C1 N4 Ti3 V2 (R-3m, no. 166), under uniaxial strain of +2.4% in the [11-20] direction by r²SCAN → computed band gap 0.00 eV
Ag1 F3 Rb1 (Pm-3m, no. 221), initialized in Pm-3m symmetry by SevenNet-0 (machine-learned potential) → volume 17.4 Å³/atom [lab value: Ag1 F3 Rb1 (I4/mcm): volume = 16.94 Å³/atom (diffraction)]